Simulation summary

A neutral selenium-on-bismuth antisite (Se_Bi) in NiBiSe (space group P2_13, #198) (supercell size: 24 atoms) was studied in PBEsol+DMFT, where its largest lasting moment of a d shell in the paramagnet equals 0.252 μB and its largest instantaneous moment of a d shell equals 1.036 μB.
In experiments on Al2O3 (C2/m), the volume is 9.37 Å³/atom (diffraction). theta-Al2O3 was studied in LDA, where its volume equals 9.1 Å³/atom.